| crystal | space group | case | functional | remark | result | experimental value |
|---|---|---|---|---|---|---|
| rhombohedral Cr₃Hf₂W | R3̄m | neutral Cr-on-Hf antisite defect, 24-atom supercell, referenced to the pure elements | LDA | doubtful: it includes the strain energy of another functional's geometry | formation enthalpy 2.45 eV | - |
| orthorhombic MnTe₂ | Cmcm | - | HSE06 | - | density of electronic states g(E) within roughly 0.4 eV on either side of the Fermi level 0.212 states/eV per atom; highest spin moment of any atom 4.080 Bohr magnetons | MnTe2 (Pa-3): ordered moment = 4.28 μB (for Mn, 4 K, neutron diffraction) |
| monoclinic ClI₂Sc | C2/m | - | rVV10 | - | min. optical phonon freq. at Γ (imag. as negative) 43.05 cm-1 | - |
| GdSi | - | (010) film, about 8 Å thick, with Ti for the outermost Gd | PBEsol | - | magnetic moment per atom 1.78 Bohr magnetons per atom | - |
| ZrPt3Se5Te3 | P3m1 | S substituting for Se (site 5 of 5), 1 in 15 | LDA | - | density of electronic states g(E) within roughly 0.4 eV on either side of the Fermi level 0.350 states/eV per atom | - |
| tetragonal Al₂CuSc₃ (101) surface | P4/mmm | 9.2-Å-thick slab | HISS | - | calculated bandgap energy 0.00 eV | - |
| orthorhombic As₂Ga₃P | Cmc2₁ | - | r2SCAN+SOC | doubtful: it includes the strain energy of another functional's geometry | formation energy per atom -0.46 eV/atom | - |
| Mg2PdIn | P4/mmm | - | LDA | - | atomic volume 17.5 Å3/atom | - |
| RbCl2 | P-1 | - | PBEsol | doubtful | mh* (harmonic average over directions) 1.038 m_e | - |
| monoclinic Hf₂S₇SeZr₂ | Cm | sheet, 1 ML | r2SCAN+D3(BJ) | - | ionization potential 6.50 eV | - |
| hexagonal Co₃IrNb₂ (101̄0) surface | P6₃/mmc | 12.3-Å-thick slab | HSE12s | doubtful: the cells may be in different spin or electronic states, so their differences needn't come from the stated change | density of electronic states g(E) within roughly 0.2 eV on either side of the Fermi level 0.647 states/eV per atom | - |
| δ-AlLiO₂ | - | neutral Al vacancy, simulation box of 40 atoms | AM05 | - | net spin magnetisation per cell 3.001 Bohr magnetons; highest spin moment of any atom 0.463 Bohr magnetons | - |